Computed values

ZrSe3 (P21/m), sheet, 1 layer by r2SCAN+D3(BJ) → avg. NN distance rNN 2.539 Å, vertical height h between the lowest and highest atoms 6.211 Å, lattice constant a 3.760 Å, unit cell dimension b 5.443 Å
Ge2O4S2Sn (P1) by DFT (PBE) → hole effective mass mh* harmonically averaged over directions 2.686 m_e, excess enthalpy over a mechanical mixture of C2 SnGe2O6 and C2 SnGe2S6 13.12 meV per atom
Hf2SSe3 (Pm), 2D slab, 2 monolayers by rev-vdW-DF2 → computed electronic band gap 0.48 eV [measured: bulk Hf2SSe3 (alloy, P-3m1): band gap = 1.35 eV (300 K, optical absorption edge)]
tetragonal O3SrTi (1 0 0) surface, 5.6 Å thick layer by DFT (PBE) → CBM depth below vacuum 2.34 eV [measured: O3SrTi (perovskite, Pm-3m): electron affinity = 4.1 eV (single crystal)]
Th2S3-type O3Ti2 (1 0 0) surface, 11.7 Å thick layer by LDA+U (remark: doubtful: it includes the strain energy of another functional's geometry) → surface energy γ 2.15 J/m^2
Cd3SSe2 (P-3m1) by RPBE (remark: doubtful) → DOS within ~0.2 eV of EF 0.091 states/eV per atom
NbSe10TaV2 (Cm) by DFT (LDA) (remark: doubtful: the gap is so narrow that the bands may be inverted) → CBM effective mass 1.52 m_e
CsCl-type CoSi (Pm-3m), Ru substituting for Co, 1 in 16 by DFT (PBE) → DOS within ~0.4 eV of EF 0.627 states/eV per atom, spin polarization near EF -31.05 %, highest spin moment of any atom 0.731 Bohr magnetons